Calculated properties

Crystal & Space group & System & Theory & Calculated band gap [eV] & measured \\
\hline
Sr2ZrRuO6 & I4/m & +1.5% biaxial strain in the (001) plane & DFT-PBEsol & 0.00 & - \\
GaPO4 & C2221 & -1.6% uniaxial strain along [010] & DFT-PBE & 4.63 & unstrained GaPO4 (P3121): band gap 7.1 eV \\
ordered W0.5Mo0.5O3 & I4/mmm & +1.5% biaxial strain in the (100) plane & PBEsol+U & 0.36 & - \\
RbCl & Pm-3m & - & GW (G₀W₀@LDA) & 7.74 & RbCl (rocksalt, Fm-3m): band gap 8.2 eV (80 K, direct, Γ15(3/2)-Γ1 interband threshold, optical absorption) \\
macedonite (PbTiO3) & - & -2% biaxial strain in the (110) plane & DFT-HSE06 & 2.77 & - \\
Al3Nb3N8 & P-6 & at 15 GPa & SCAN & 0.75 & - \\
ordered Ge2.5Si0.5N4 & R-3m & +1% biaxial strain in the (10-10) plane & HSE06@PBE & 3.21 & - \\
ordered Sn0.25Ge0.75O2 & C2/m & - & PBE0@PBE & 4.11 & - \\
In3BP4 & P-43m & - & HSE06@PBE & 1.09 & - \\
ordered Hf0.5Zr0.5Se2 & P21/m & - & DFT (LDA) & 0.38 & - \\
Nb2CrMnP2 & Pmn21 & - & DFT-PBEsol & 0.00 & - \\
Si3As3N & P63/m & +3% biaxial strain in the (0001) plane & DFT-r2SCAN & 0.32 & - \\